Simulation summary

Formula & Symmetry & experimental value & Functional & Calculated band gap [eV] \\
\hline
GaInO4Zn & Imma & GaInO4Zn (R-3m): band gap = 3.27 eV (powder, optical gap) & PBE0 & 4.05 \\